1. FeIr2Rh [I-4m2], at 4 GPa: HISS N(E) within ~0.2 eV of EF 0.396 states/eV per atom, near-EF spin polarization 8.00 %, largest local magnetic moment (spin contribution) 3.659 Bohr magnetons
2. orthorhombic lanthanum gold indium silicide LaAuIn2Si [Imm2, #44]: HSE06 theoretical band gap 0.00 eV
3. Cd6ZnTe7 [R3m]: r2SCAN formation energy per atom -0.56 eV per atom
4. triclinic In2GaAlSb2P2 [P1, #1]: PBEsol formation energy per atom -0.20 eV per atom
5. trigonal Be3Zn3Se5Te [P3m1, #156]: HSE06 atomic volume 21.0 Å³ per atom
6. rhombohedral lanthanum palladium germanide La2Pd3Ge [R-3m, #166]: PBEsol+DMFT largest persistent d-electron local moment in the paramagnet 0.016 Bohr magnetons, maximum instantaneous local moment of a d shell 0.755 Bohr magnetons, mass enhancement m*/m 1.016
7. orthorhombic intermetallic Mo4Ir3Pt [Cmm2, #35]: r²SCAN+SOC atomic volume 14.8 Å³ per atom
8. orthorhombic Ba2La2NaAgS6 [Amm2, #38]: r2SCAN (remark: doubtful: the cell and its end members may not have kept one structure) ΔE_mix vs. Cmcm BaLaAgS3 and Cmcm BaLaNaS3 -0.090 meV/atom
9. Sc2Rh3In2 [R-3m]: MACE-MPA-0 (machine-learned potential) modulus of rigidity (Hill average) 47.09 GPa, VRH Young's modulus 123.8 GPa, elastic constant C11 180.9 GPa, elastic constant C12 80.13 GPa, elastic constant C13 75.29 GPa, elastic constant C33 176.6 GPa
10. orthorhombic strontium cadmium phosphide Sr2CdP2 [Cmc21, #36]: LAK electron effective mass 0.24 m₀
11. monoclinic HfZr3Ta2Nb2Ge4 [C2, #5]: PBEsol N(E) within ~0.4 eV of EF 0.504 states/eV per atom, maximum zone-centre vibrational frequency of the computational cell 278.6 cm^-1, ΔE_mix vs. Immm Zr2TaNbGe2 and Immm Hf2TaNbGe2 0.242 meV/atom
12. tetragonal intermetallic NiCu2In [P4/mmm, #123]: PET-OMAD-S (machine-learned potential) bulk elastic modulus 137 GPa
13. Cu2ZnCl4 [P-42m]: LDA theoretical band gap 1.65 eV
14. tetragonal NbSi4C5 [I-4m2, #119]: GFN1-xTB (tight binding) N(E) within ~0.2 eV of EF 0.428 states/eV per atom
15. α-tin(II) sulfide, -1.2% (010) biaxial strain: r2SCAN atomic volume 25.1 Å³ per atom [measured: unstrained SnS (Pnma): volume = 24.19 Å³/atom (diffraction)]
16. orthorhombic lanthanum tantalate: r2SCAN lattice parameter a 3.952 Å, lattice parameter b 14.71 Å, unit cell dimension c 5.649 Å, D_calc 7.762 g/cm³, mean nearest-neighbour distance 2.021 Å [measured: a = 3.931, b = 14.793, c = 5.618 Å (diffraction, on the paper's own axes)]
17. trigonal indium manganese vanadium chloride InMnVCl6 [P312, #149]: LDA+U N(E) within ~0.2 eV of EF 0.446 states/eV per atom, near-EF spin polarization 99.85 %, largest local magnetic moment (spin contribution) 4.517 Bohr magnetons
18. tetragonal hafnium tin antimonide Hf2SnSb3 [P-4m2, #115], +2.25% (100) biaxial strain, out-of-plane dimension fixed: r2SCAN (remark: without LO-TO splitting) highest phonon wavenumber at q = 0 (without LO–TO splitting) 184 cm^-1
19. MgCdZnSe3 [Imm2]: r2SCAN mean electronic dielectric constant ε∞ 5.593, long-wavelength index of refraction (isotropic average) 2.365
20. AgAlO2 [Pna21], +1.5% uniaxial strain along [001]: PBEsol (remark: doubtful) mean electronic dielectric constant ε∞ 4.530, long-wavelength index of refraction (isotropic average) 2.128
21. hexagonal titanium zinc nitride Ti2ZnN [P63/mmc, #194]: SG4 N(E) within ~0.2 eV of EF 0.538 states/eV per atom
22. monoclinic cadmium pyrophosphate (Cd2P2O7) [C2/m, #12], constrained to the Co2P2O7 lattice: r2SCAN theoretical minimum vertical band gap 5.107 eV
23. tetragonal cadmium orthosilicate (Cd2SiO4) [I-42d, #122]: PBEsol atomic volume 13.6 Å³ per atom
24. triclinic Ag2InGaSeTe3 [P1, #1], at a pressure of 6 GPa: M08-SO theoretical band gap 2.98 eV
25. LiTaIrIn [F-43m]: PBEsol lowest optical phonon frequency at Γ (imaginary shown as negative) 148.8 cm^-1, mean electronic dielectric constant ε∞ 20.84, long-wavelength index of refraction (isotropic average) 4.565, ne − no 0.000
26. triclinic MgAl2SeSTe2 [P1, #1]: PBEsol bulk elastic modulus 34 GPa
27. GaAl4N2P3 [I-4m2]: r2SCAN formation energy per atom -0.77 eV per atom
28. monoclinic rubidium potassium indium iodide Rb2KInI4 [P2/m, #10]: HSE06 D_calc 3.591 g/cm³, mean nearest-neighbour distance 3.605 Å, lattice parameter a 8.905 Å, lattice parameter b 5.143 Å, unit cell dimension c 8.913 Å, lattice parameter β (conventional cell) 109.4 degrees
29. monoclinic Ca3Tl3SeS2Cl3 [Cm, #8], +2% [100] uniaxial strain, lateral dimensions fixed: rVV10 theoretical minimum vertical band gap 2.595 eV
30. tetragonal intermetallic W4Nb7Mo [I4/mmm, #139]: HSE06 (remark: without LO-TO splitting) highest phonon wavenumber at q = 0 (without LO–TO splitting) 250 cm^-1
31. WGeSi [C2/m]: PBEsol formation energy per atom -0.22 eV per atom
32. tetragonal intermetallic Ti3Nb3W2Al4 [I4/mmm, #139]: TPSS N(E) within ~0.4 eV of EF 0.760 states/eV per atom